DFT results

[PBE] ilmenite sodium metaniobate: mean atomic volume = 13.3 Å³/atom [measured: volume 12.83 Å³/atom (diffraction)]